First-principles data

We ran r2SCAN meta-GGA on tetragonal Sc₂S (space group P4/nmm) (+1.5% biaxial (100) strain at constant perpendicular cell length) (remark: without LO-TO splitting) and found that its highest zone-center phonon frequency is 335 cm⁻¹.
When trigonal HfSn₂S₄Se₂ (space group P-3m1) is calculated with DFT-LDA, the calculated smallest direct gap is 1.095 eV.
Experiment gives ZnO (P63mc) a volume of 11.80 Å³/atom (diffraction). When zinc oxide is calculated with GGA-PBEsol, the volume is 11.9 Å³ per atom.
In experiments on Ba2SiO4 (Pnma), the volume is 15.84 Å³/atom (diffraction). We ran SevenNet-l3i5 (machine-learned potential) on Ba2SiO4 (space group Fddd) and found that its volume is 18.2 Å³ per atom.
When cubic Pt₃Al (space group Pm-3m) ((110) biaxial strain, ε = -1.6%) is calculated with MEAM (force field), the lowest optical phonon at the zone centre (negative if imaginary) is 125.6 cm⁻¹.
When hexagonal Ni₂InSn (space group P-6m2) is calculated with r²SCAN+rVV10, the density of states within about 0.4 eV of the Fermi level is 0.478 states/eV per atom.
We ran GGA-PBEsol on rhombohedral ordered Ga₀.₈Al₀.₂As₀.₂Sb₀.₈ (space group R3m) and found that its density of states within about 0.2 eV of the Fermi level is 0.035 states/eV per atom.
When LaInS2 (space group R-3m) is calculated with r2SCAN meta-GGA, the hole mass (harmonic mean over directions) is 0.325 m_e.
When KBrCl2 (space group R-3m) is calculated with PBEsol0, the calculated band gap is 4.58 eV.
When tetragonal GaAl₂P₂As (space group I-4m2) (+3% uniaxial strain parallel to [110]) is calculated with M08-HX, the calculated smallest direct gap is 4.482 eV.
We ran PET-OMat-S (machine-learned potential) on rhombohedral CaNi₄O₈ (space group R-3m) and found that its volume is 12.1 Å³ per atom.
In the lab, unstrained GeO2 (P42/mnm) shows an electronic permittivity of 4.4 (along c). In the lab, unstrained GeO2 (tetragonal, rutile, P42/mnm) shows a refractive index of 2.05. We ran r²SCAN+D3(BJ) on tetragonal germanium dioxide (+1% uniaxial strain parallel to [110]) and found that its lowest optical phonon at the zone centre (negative if imaginary) is 166.7 cm⁻¹, its mean electronic relative permittivity is 3.998 and its long-wavelength refractive index (mean over directions) is 2.000.
We ran WC on Rb3LaCl6 (space group R-3) (remark: doubtful) and found that its hole mass (harmonic mean over directions) is 4.787 m_e.
Experiment gives LuPd2Sn (Fm-3m) a volume of 18.34 Å³/atom (diffraction). When Heusler LuPd₂Sn is calculated with vdW-DF-cx, the volume is 18.4 Å³ per atom.
We ran CAM-B3LYP on chalcopyrite CuBSe₂ (-4.5% uniaxial strain parallel to [001]) and found that its calculated smallest direct gap is 5.003 eV.
When trigonal BaInP (space group P3m1) is calculated with HLE17, the mean electron effective mass is 0.26 electron masses.
We ran HSE06 hybrid DFT on monoclinic LiTa₃O₈ (space group Cm) and found that its calculated band gap is 4.32 eV.
When unstrained MgTiO3 (R-3) is measured, the static permittivity is 17. We ran r2SCAN meta-GGA on orthorhombic magnesium titanate (space group Cmcm) (same cell size and shape as MgGeO₃) and found that its static dielectric constant is 166.6.
We ran HSE06 hybrid DFT on Ag2SbOF5 (space group Imm2) and found that its calculated smallest direct gap is 3.100 eV.
We ran PET-OMat-S (machine-learned potential) on rhombohedral Pb₃CdSnS₅ (space group R3m) (+0.5% uniaxial strain parallel to [0001]) and found that its lowest optical phonon at the zone centre (negative if imaginary) is 30.88 cm⁻¹.
We ran LAK on tetragonal Zn₂PAt (space group I-42d) and found that its calculated band gap is 1.89 eV.
We ran r2SCAN meta-GGA on hexagonal TiSiC₂ (space group P6₃mc) ((10-10) biaxial strain, ε = -1.5%) and found that its lattice constant c is 10.21 Å, its density is 3.619 g/cm³, its mean distance to the nearest neighbour is 1.901 Å, its shortest distance from Si to its first shell of neighbours is 1.858 Å, its longest distance from Si to its first shell of neighbours is 1.945 Å and its strain normal to the (10-10) plane is 1.063 %.
When hexagonal WMoTaC₃ (space group P-6) (same cell size and shape as WMoCrC₃) is calculated with BLYP, the calculated band gap is 0.00 eV.
When hexagonal Rb₂NaP (space group P6₃/mmc) ((0001) biaxial strain, ε = +0.75%) is calculated with HSE06 hybrid DFT, the strain normal to the (0001) plane is -0.752 %.